Simulation summary

crystal	symmetry	functional	incompressibility [GPa]	lab value
CaLaAgSe3	Cmcm	r2SCAN+rVV10	48	-
Mo3Al2C	P4132	r2SCAN	232	bulk modulus 221 GPa